Calculated properties

Formula	Symmetry	Case	Functional	Remark	Result	experiment
LiBrI6	R-3m	-	DFT-PBEsol	-	second-order elastic constant C13 13.78 GPa; second-order elastic constant C33 19.05 GPa; second-order elastic constant C44 14.83 GPa; ν_VRH 0.342; polycrystalline longitudinal sound velocity 2.404 km s⁻¹; transverse acoustic velocity vT in polycrystalline form 1.179 km s⁻¹	-
YCoC	P42/mmc	-	DFT-r2SCAN	-	second-order elastic constant C13 65.09 GPa; second-order elastic constant C33 208.7 GPa; second-order elastic constant C44 56.10 GPa; maximum site-projected spin moment 1.239 μ_B; ν_VRH 0.278; polycrystalline longitudinal sound velocity 6.087 km s⁻¹	-
CrRu2Ni9	P4/mmm	-	DFT-r2SCAN	-	second-order elastic constant C13 164.5 GPa; second-order elastic constant C33 286.7 GPa; second-order elastic constant C44 136.3 GPa; maximum site-projected spin moment 2.924 μ_B; ν_VRH 0.292; polycrystalline longitudinal sound velocity 5.961 km s⁻¹	-
D022 zirconium trialuminide	I4/mmm	-	optB88-vdW	-	second-order elastic constant C13 39.83 GPa; second-order elastic constant C33 182.4 GPa; second-order elastic constant C44 79.39 GPa; ν_VRH 0.181; polycrystalline longitudinal sound velocity 7.051 km s⁻¹; transverse acoustic velocity vT in polycrystalline form 4.402 km s⁻¹	-
Ti2RuNiBi2	I-42d	-	DFT-PBEsol	-	second-order elastic constant C13 94.21 GPa; second-order elastic constant C33 207.8 GPa; second-order elastic constant C44 46.00 GPa; ν_VRH 0.332; polycrystalline longitudinal sound velocity 4.500 km s⁻¹; transverse acoustic velocity vT in polycrystalline form 2.255 km s⁻¹	-
CaCoAuSi2	I-4m2	-	DFT-r2SCAN	-	second-order elastic constant C13 74.73 GPa; second-order elastic constant C33 212.2 GPa; second-order elastic constant C44 68.49 GPa; maximum site-projected spin moment 1.442 μ_B; ν_VRH 0.252; polycrystalline longitudinal sound velocity 5.316 km s⁻¹	-
SrGeF6	R-3m	-	DFT-PBEsol	-	second-order elastic constant C13 38.23 GPa; second-order elastic constant C33 145.6 GPa; second-order elastic constant C44 26.50 GPa; ν_VRH 0.342; polycrystalline longitudinal sound velocity 4.518 km s⁻¹; transverse acoustic velocity vT in polycrystalline form 2.215 km s⁻¹	-
RhCuAl2	P4/mmm	-	WC	-	second-order elastic constant C13 140.5 GPa; second-order elastic constant C33 200.8 GPa; second-order elastic constant C44 113.9 GPa; ν_VRH 0.305; polycrystalline longitudinal sound velocity 6.142 km s⁻¹; transverse acoustic velocity vT in polycrystalline form 3.251 km s⁻¹	-
MgPt2Ni	P4/mmm	FM spin arrangement	DFT-PBEsol	-	second-order elastic constant C13 147.6 GPa; second-order elastic constant C33 214.6 GPa; second-order elastic constant C44 107.6 GPa; maximum site-projected spin moment 0.494 μ_B; ν_VRH 0.306; polycrystalline longitudinal sound velocity 4.537 km s⁻¹	-
SrZnGe2O6	R-3	-	DFT-HSE06	-	second-order elastic constant C13 34.31 GPa; second-order elastic constant C33 190.4 GPa; second-order elastic constant C44 26.72 GPa; ν_VRH 0.293; polycrystalline longitudinal sound velocity 6.231 km s⁻¹; transverse acoustic velocity vT in polycrystalline form 3.373 km s⁻¹	-
Ni3Zn	I4/mmm	-	DFT-PBEsol	-	second-order elastic constant C13 175.2 GPa; second-order elastic constant C33 252.9 GPa; second-order elastic constant C44 123.2 GPa; maximum site-projected spin moment 0.432 μ_B; ν_VRH 0.327; polycrystalline longitudinal sound velocity 5.745 km s⁻¹	-
IrTeF	P3m1	-	DFT (LDA)	doubtful: it relaxed to a cell whose proportions differ from the given one's by over 8%	second-order elastic constant C13 63.16 GPa; second-order elastic constant C33 67.41 GPa; second-order elastic constant C44 26.69 GPa; ν_VRH 0.344	-
Al7PSb6	I-4m2	-	DFT-PBEsol	-	second-order elastic constant C13 43.11 GPa; second-order elastic constant C33 83.46 GPa; second-order elastic constant C44 38.40 GPa; ν_VRH 0.274; empirically predicted hardness HV 4.592 GPa; polycrystalline longitudinal sound velocity 4.907 km s⁻¹	-
MgZn2SeTe2	P3m1	-	DFT-r2SCAN	-	second-order elastic constant C13 29.23 GPa; second-order elastic constant C33 93.48 GPa; second-order elastic constant C44 17.81 GPa; ν_VRH 0.309; polycrystalline longitudinal sound velocity 3.961 km s⁻¹; transverse acoustic velocity vT in polycrystalline form 2.082 km s⁻¹	-
Zr2Sn2S7Se	P3m1	-	rVV10	-	second-order elastic constant C13 13.50 GPa; second-order elastic constant C33 37.53 GPa; second-order elastic constant C44 9.33 GPa; ν_VRH 0.254	-
cadmium germanium arsenide	P-4m2	-	DFT-PBEsol	-	second-order elastic constant C13 48.79 GPa; second-order elastic constant C33 88.87 GPa; second-order elastic constant C44 32.64 GPa; ν_VRH 0.336; polycrystalline longitudinal sound velocity 4.006 km s⁻¹; transverse acoustic velocity vT in polycrystalline form 1.993 km s⁻¹	CdGeAs2 (I-42d): Poisson's ratio = 0.315, longitudinal speed of sound = 3.78 km/s
TiCr2Ag9	P4/mmm	-	DFT-r2SCAN	-	second-order elastic constant C13 91.93 GPa; second-order elastic constant C33 113.4 GPa; second-order elastic constant C44 42.21 GPa; maximum site-projected spin moment 4.174 μ_B; ν_VRH 0.388; polycrystalline longitudinal sound velocity 3.823 km s⁻¹	-
Cd2InSbO6	R3	-	DFT-PBEsol	-	second-order elastic constant C13 105.2 GPa; second-order elastic constant C33 181.9 GPa; second-order elastic constant C44 61.88 GPa; ν_VRH 0.320; polycrystalline longitudinal sound velocity 5.719 km s⁻¹; transverse acoustic velocity vT in polycrystalline form 2.940 km s⁻¹	-
La2Co3RuGe4	P-4m2	-	DFT-PBEsol	-	second-order elastic constant C13 90.08 GPa; second-order elastic constant C33 168.7 GPa; second-order elastic constant C44 74.71 GPa; maximum site-projected spin moment 0.528 μ_B; ν_VRH 0.276; polycrystalline longitudinal sound velocity 5.037 km s⁻¹	-
Sr2CoAl	R3m	at the lattice parameters of Sr2PdAl	DFT-r2SCAN	-	second-order elastic constant C13 5.62 GPa; second-order elastic constant C33 20.58 GPa; second-order elastic constant C44 4.72 GPa; ν_VRH 0.297; polycrystalline longitudinal sound velocity 2.872 km s⁻¹; transverse acoustic velocity vT in polycrystalline form 1.542 km s⁻¹	-
Bi2CN2O2	P63/mmc	-	DFT-r2SCAN	-	second-order elastic constant C13 89.19 GPa; second-order elastic constant C33 178.9 GPa; second-order elastic constant C44 13.72 GPa; ν_VRH 0.396; polycrystalline longitudinal sound velocity 4.323 km s⁻¹; transverse acoustic velocity vT in polycrystalline form 1.791 km s⁻¹	-
Ca2BiI	R-3m	at the lattice parameters of Sr2BiI	DFT (LDA)	-	second-order elastic constant C13 8.28 GPa; second-order elastic constant C33 26.60 GPa; second-order elastic constant C44 8.59 GPa; ν_VRH 0.243; polycrystalline longitudinal sound velocity 2.622 km s⁻¹; transverse acoustic velocity vT in polycrystalline form 1.527 km s⁻¹	-
Ti2CoVSi2	R3m	-	DFT-PBEsol	-	second-order elastic constant C13 88.61 GPa; second-order elastic constant C33 244.5 GPa; second-order elastic constant C44 75.74 GPa; maximum site-projected spin moment 1.054 μ_B; ν_VRH 0.294; polycrystalline longitudinal sound velocity 7.054 km s⁻¹	-
magnesium telluride	R-3m	-	r2SCAN+D3(BJ)	-	second-order elastic constant C13 5.59 GPa; second-order elastic constant C33 21.59 GPa; second-order elastic constant C44 5.20 GPa; ν_VRH 0.311	-